Computed values

Task: estimate the PET-OMat-S (machine-learned potential) result for rhombohedral Co2Ni3Si10 (R-3m, #166).
Answer: enthalpy of formation -0.42 eV atom⁻¹

Q: What does BLYP give for trigonal Ag2CuIn (P3m1, #156) (remark: doubtful: it includes the strain energy of another functional's geometry)?
A: The enthalpy of formation is 0.25 eV atom⁻¹.

Q: What does DFT-LDA give for mäkinenite (NiSe) (remark: doubtful: it includes the strain energy of another functional's geometry)?
A: The enthalpy of formation is -0.33 eV atom⁻¹.
As measured, NiSe (phase not stated) has a formation enthalpy of -74.9 kJ/mol (298 K).

Task: estimate the DFT (PBEsol) result for tetragonal AgCuAl2S4 (I-4, #82).
Answer: enthalpy of formation -0.80 eV atom⁻¹

Q: What does DFT-LDA give for monoclinic Ge3N2P2 (P21/m, #11)?
A: The enthalpy of formation is 0.03 eV atom⁻¹.

Q: What does r2SCAN+SOC give for orthorhombic TaGeSi (Fdd2, #43) (remark: doubtful: it includes the strain energy of another functional's geometry)?
A: The enthalpy of formation is -0.25 eV atom⁻¹.

Q: What does PBE+U give for orthorhombic SrEuAu2 (Pnma, #62)?
A: The enthalpy of formation is -0.79 eV atom⁻¹.

Task: estimate the MS2 result for MoS (P63/mmc) (remark: doubtful: it includes the strain energy of another functional's geometry).
Answer: enthalpy of formation -0.06 eV atom⁻¹

Task: estimate the r2SCAN meta-GGA result for TaSi4C3Ge2 (P3m1) (remark: doubtful: it includes the strain energy of another functional's geometry).
Answer: enthalpy of formation 0.12 eV atom⁻¹

Task: estimate the DFT (PBE) result for orthorhombic Cd2NbC2 (Imm2, #44) (remark: doubtful: it includes the strain energy of another functional's geometry).
Answer: enthalpy of formation 0.82 eV atom⁻¹

Q: What does MACE-MPA-0 (machine-learned potential) give for orthorhombic CaCuOTe (Pmmm, #47)?
A: The enthalpy of formation is -0.79 eV atom⁻¹.

Q: What does DFT (PBE) give for orthorhombic PbSi4Ge5 (Imm2, #44)?
A: The enthalpy of formation is 0.13 eV atom⁻¹.

Task: estimate the DFT (PBEsol) result for Co3Au3Sn2 (Amm2).
Answer: enthalpy of formation 0.16 eV atom⁻¹

Q: What does DFT (PBEsol) give for Ni4GeSi3 (R3) (remark: doubtful: it includes the strain energy of another functional's geometry)?
A: The enthalpy of formation is -0.41 eV atom⁻¹.

Task: estimate the r2SCAN meta-GGA result for zinc-blende HfN (remark: doubtful: it includes the strain energy of another functional's geometry).
Answer: enthalpy of formation -1.63 eV atom⁻¹
In the lab, HfN (Fm-3m) shows a formation enthalpy of -374 kJ/mol (298 K).

Q: What does MACE-MPA-0 (machine-learned potential) give for RuNiCoAl2 (I4mm)?
A: The enthalpy of formation is -0.23 eV atom⁻¹.